DFT results

Ba2AgTl4Al3 (P-4m2, tetragonal) was studied in DFT (PBEsol), where its volume equals 26.6 Å³ per atom. Within optB88-vdW, C31H27NO (P1) (+1.2% biaxial strain in the (100) plane) is found to have a calculated smallest direct gap of 2.044 eV. K3TaSeTe3 (Cm, monoclinic) (ordered Cm structure with 50% unlike-atom pairs) was studied in DFT (r2SCAN), where its energy relative to the R3m order equals -0.155 meV/atom. Within WC, MgLaYAl (F-43m) is found to have a density of states within about 0.4 eV of the Fermi level of 0.755 states/eV per atom. Within PBE0-1/3, La2Te2S (R-3m, rhombohedral) (-3% equibiaxial strain in (0001)) is found to have a calculated band gap of 2.47 eV. Within DFT (LDA), Ta2Nb3 (I4/mmm, tetragonal) is found to have a density of states within about 0.2 eV of the Fermi level of 1.425 states/eV per atom. Cs6RbKAg4P4 (Cm, monoclinic) was studied in DFT (PBEsol), where its density equals 4.759 g/cm³, its mean distance to the nearest neighbour equals 2.997 Å, its lattice constant a equals 13.06 Å, its lattice constant b equals 12.28 Å, its lattice constant c equals 7.879 Å and its β of the conventional cell equals 125.3 °. manganese telluride (P6_3/mmc, hexagonal) was studied in DFT (LDA) (remark: not the ground state; doubtful: it includes the strain energy of another functional's geometry), where its formation energy equals 0.17 eV per atom. Experimentally, it has a formation enthalpy of -109 kJ/mol, or -0.563 eV per atom (at 298 K, from electromotive forces at 300–450 K). Within DFT (LDA), C22H24S2 (P-1) (at 2 GPa) is found to have a calculated smallest direct gap of 2.549 eV. BaPt2BiSb (P21/m) was studied in PET-OMat-S (machine-learned potential), where its bulk modulus equals 78 GPa. Nb3Au2 (I4/mmm, tetragonal) was studied in DFT (PBEsol), where its density of states within about 0.2 eV of the Fermi level equals 0.690 states/eV per atom, its shear modulus (Hill average) equals 66.05 GPa, its Young's modulus (Hill average) equals 178.1 GPa, its elastic constant C11 equals 260.1 GPa, its elastic constant C12 equals 173.6 GPa and its elastic constant C13 equals 147.9 GPa. C12H12N2Te2 (P-1, triclinic) (under 6 GPa) was studied in r2SCAN+D3(BJ), where its hole mass (harmonic mean over directions) equals 0.775 m_e. CsScS2 (P6_3/mmc, hexagonal) was studied in DFT (r2SCAN), where its volume equals 25.9 Å³ per atom. Nb3Mo13 (Amm2, orthorhombic) (under 10 GPa) was studied in DFT (r2SCAN), where its lattice constant a equals 8.864 Å, its lattice constant b equals 6.284 Å, its lattice constant c equals 8.874 Å, its density equals 10.25 g/cm³, its mean distance to the nearest neighbour equals 2.703 Å and its shortest distance from Mo to its first shell of neighbours equals 2.694 Å. Y4PtTe3 (Cmmm, orthorhombic) was studied in DFT (r2SCAN), where its formation energy equals -1.53 eV per atom. hexagonal WC (P-6m2) was studied in RPA@r2SCAN, where its energy relative to the P4/nmm structure equals -448.9 meV/atom. Ti4RuFe3 (I4/mmm, tetragonal) (under 2 GPa) was studied in DFT (PBEsol), where its volume equals 12.7 Å³ per atom. Within PET-OMAD-S (machine-learned potential), MgHfZnCd (Cm, monoclinic) is found to have a bulk modulus of 82 GPa. Within BLYP, Cu2CdGeSeS3 (Cm, monoclinic) (ordered Cm structure with 50% unlike-atom pairs) (remark: doubtful: it includes the strain energy of another functional's geometry) is found to have a formation energy of -0.41 eV per atom. HgTa2O6 (P42/mnm) was studied in DFT (LDA) (remark: doubtful: it includes the strain energy of another functional's geometry), where its formation energy equals -2.60 eV per atom. Within hybrid DFT (HSE06), MgCdO2 (P4/mmm, tetragonal) (remark: doubtful: it includes the strain energy of another functional's geometry) is found to have a formation energy of -1.79 eV per atom. Within HISS, MoPt2-type VNi2 (under biaxial strain of +3.6% in the (001) plane, other dimensions fixed) is found to have a calculated band gap of 0.00 eV. Within BEEF-vdW, Cu5Pt3 (P4/mmm, tetragonal) is found to have a density of states within about 0.2 eV of the Fermi level of 0.534 states/eV per atom. Within r2SCAN+D3(BJ), Sr2SnI6 (R-3m, rhombohedral) is found to have a volume of 44.3 Å³ per atom. Hf6ZnBi2 (P-62m) was studied in r2SCAN+rVV10, where its volume equals 21.6 Å³ per atom. V8Ge (I4/mmm, tetragonal) was studied in BEEF-vdW, where its formation energy equals -0.10 eV per atom. KNp2Te6 (Immm, orthorhombic) (+2% equibiaxial strain in (001)) was studied in DFT (PBEsol), where its lattice constant a equals 4.288 Å, its lattice constant b equals 6.124 Å, its lattice constant c equals 22.54 Å, its density equals 7.177 g/cm³, its mean distance to the nearest neighbour equals 3.079 Å and its shortest distance from Np to its first shell of neighbours equals 3.063 Å. CoRhNi10 (I4/mmm, tetragonal) (sheared by +0.75% between the [001] and [110] axes) was studied in MACE-MPA-0 (machine-learned potential), where its energy relative to the unstrained cell equals 0.272 meV/atom and its shear stress equals 1.030 GPa. CsScZnF6 (P312, trigonal) was studied in DFT (r2SCAN) (remark: doubtful), where its hole mass (harmonic mean over directions) equals 6.836 m_e. Tl2HCl (P4/mmm) was studied in DFT (PBEsol), where its shear modulus (Hill average) equals 7.51 GPa, its Young's modulus (Hill average) equals 20.33 GPa, its elastic constant C11 equals 33.30 GPa, its elastic constant C12 equals 29.50 GPa and its elastic constant C13 equals 5.52 GPa. Within hybrid DFT (HSE06), Cu4Ba2SrCaBi4 (C2/m, monoclinic) is found to have a formation energy of -0.69 eV per atom. Within DFT (PBEsol), SrPdIn (Pnma) is found to have a density of 7.100 g/cm³, a mean distance to the nearest neighbour of 2.922 Å, a lattice constant a of 7.523 Å, a lattice constant b of 4.532 Å, a lattice constant c of 8.475 Å and a mean distance from the Pd site to its 9 nearest neighbours of 3.038 Å.